Li$_{2}$AgPb (F-43m, cubic) by rev-vdW-DF2 => atomic volume 19.5 Å³/atom; vs observed: volume = 18.61 Å³/atom (diffraction)